orthorhombic Ga$_2$GeO$_5$ (space group Cmcm) | HSE06+BSE | refractive index at 589 nm including excitonic effects: 1.978
tetragonal CaO$_3$Zr (space group I4/mcm) | HSE06+BSE | refractive index at 589 nm including excitonic effects: 2.162; vs expt.: CaO3Zr (orthorhombic perovskite, Pnma): refractive index 2.06 (at 589 nm, greatest principal value)
cubic Ba$_2$O$_6$SnZr (space group Fm$\bar{3}$m) | HSE06+BSE | refractive index at 589 nm including excitonic effects: 2.154
LaInO3 (space group Imma) | HSE06+BSE | refractive index at 589 nm including excitonic effects: 2.172
rhombohedral AlGaHfMgO$_6$ (space group R3) | HSE06+BSE | refractive index at 589 nm including excitonic effects: 1.993
MgO$_3$Ti perovskite (space group Pnma) | HSE06+BSE | refractive index at 589 nm including excitonic effects: 2.459; vs expt.: MgO3Ti (geikielite (hexagonal), R-3): refractive index 2.19 (mean index)
tetragonal Al$_2$S$_4$Sr (space group I422) | HSE06+BSE | refractive index at 589 nm including excitonic effects: 2.346
Ruddlesden-Popper Ba2SnO4 (space group I4/mmm) | HSE06+BSE | refractive index at 589 nm including excitonic effects: 2.128
rhombohedral LaO$_3$Sc (space group R$\bar{3}$c) | HSE06+BSE | refractive index at 589 nm including excitonic effects: 2.200; vs expt.: LaO3Sc (Pnma): refractive index 2.15 (film, ellipsometry at 400 nm)
tetragonal Br$_2$Cl$_2$Cs$_2$Mg (space group I4/mmm) | HSE06+BSE | refractive index at 589 nm including excitonic effects: 1.860
tetragonal BeNa$_2$Se$_4$Si (space group I$\bar{4}$) | G0W0+BSE | refractive index at 589 nm including excitonic effects: 2.392
monoclinic Ba$_2$GeO$_4$ (space group P2$_1$/m) | HSE06+BSE | refractive index at 589 nm including excitonic effects: 1.930; vs expt.: Ba2GeO4 (orthorhombic, Pnma): refractive index 1.87 (at 589 nm, greatest principal value)
Mg5HgO6 (space group C2/m) | HSE06+BSE | refractive index at 589 nm including excitonic effects: 2.009